DFT results

Q: What does SCAN give for a sheet of delta-GaSe (P63mc) (4 layers)?
A: The calculated electronic band gap is 1.49 eV.
Measurements on GaSe (P63mc) find a band gap of 2.3 eV (film, 3 layers, 77 K, scanning tunnelling spectroscopy).

Task: estimate the PBE+D3(BJ) result for a (110) slab of tetragonal silicon disulfide (I4̄2d, no. 122) (9.5 Å slab).
Answer: electron affinity 4.27 eV

Q: What does GGA-PBE give for a boron-for-silicon substitution (BSi) (site 1 of 2) in GeSi₅N₈ (I4̄, no. 82) (sublattice concentration 1/10)?
A: The net spin magnetic moment per cell is 1 Bohr magnetons and the largest local spin magnetic moment μ_spin is 0.134 Bohr magnetons.

Q: What does HSE06@PBE give for the (110) surface of orthorhombic tridymite (SiO2) (C2221) (8.8 Å film)?
A: The electron affinity is 3.92 eV.
Experimentally, SiO2 (amorphous) has an electron affinity of 0.9 eV (298 K).

Q: What does GGA-PBEsol give for Li2TaNbO6 (R3)?
A: The volume per atom is 10.5 Å^3/atom.

Task: estimate the GGA-PBE result for alpha-quartz germanium dioxide (P3₂21, no. 154).
Answer: total (electronic + ionic) dielectric constant 6.3
As measured, GeO2 (P42/mnm) has a static permittivity of 14.5 (single crystal, in the basal plane, infrared reflectance).

Q: What does GGA-PBE give for a (101̄0) slab of Sc₂InN₃ (P3̄m1, no. 164) (8.4 Å slab) (remark: doubtful: it includes the strain energy of another functional's geometry)?
A: The E_surf is 2.85 J/m^2.

Q: What does PET-OMat-S (machine-learned potential) give for a freestanding sheet of Sb₃AsN₄?
A: The mixing energy relative to isostructural AsN and SbN sheets is 6.685 meV per atom.

Task: estimate the PET-MAD-S 1.6 (machine-learned potential) result for a neutral antimony vacancy (VSb) in SrPtSb (P6̄m2, no. 187) (biaxially strained by +0.75% in the (0001) plane (ordered-cell indices), supercell of 24 atoms, chemical potentials of the pure elements).
Answer: defect formation energy 2.92 eV

Q: What does DFT-LDA give for TaTe4 (P4/mcc) (remark: doubtful: it includes the strain energy of another functional's geometry)?
A: The ΔEf is -0.18 eV per atom.

Task: estimate the PET-OMAD-S+D3(BJ) (machine-learned potential) result for a (100) slab of Ga₅P₂As₃ (Imm2, no. 44) (5.9 Å slab).
Answer: E_surf 1.04 J/m^2

Q: What does GGA-PBE give for B1 cadmium oxide?
A: The near-Fermi-level density of states (DOS, window half-width ≈ 0.4 eV) is 0.049 states/eV per atom, the shear modulus (VRH average) is 44.83 GPa, the Hill Young's modulus EH is 120.3 GPa, the elastic stiffness constant C11 is 183.6 GPa, the elastic stiffness constant C12 is 97.85 GPa and the elastic stiffness constant C44 is 46.20 GPa.

Q: What does GGA-PBE give for AlInO₃ (R3c, no. 161)?
A: The elastic stiffness constant C33 is 239.6 GPa, the elastic stiffness constant C44 is 84.00 GPa, the VRH Poisson's ratio is 0.263, the polycrystalline longitudinal elastic wave velocity vl is 7.005 km/s, the aggregate shear-wave velocity VS is 3.974 km/s and the ΘD (elastic) is 599.9 K.

Task: estimate the GGA-PBEsol result for a (010) slab of W₂Si₃Ge (Amm2, no. 38) (9.1 Å slab).
Answer: E_surf 2.34 J/m^2

Task: estimate the GGA-PBEsol result for SnGeO₄ (P2₁/c, no. 14).
Answer: ΔEf -1.62 eV per atom

Task: estimate the GGA-PBEsol result for TiVO₄ (Cmmm, no. 65).
Answer: a-axis length 6.440 Å, length of lattice vector b 6.501 Å and c 2.875 Å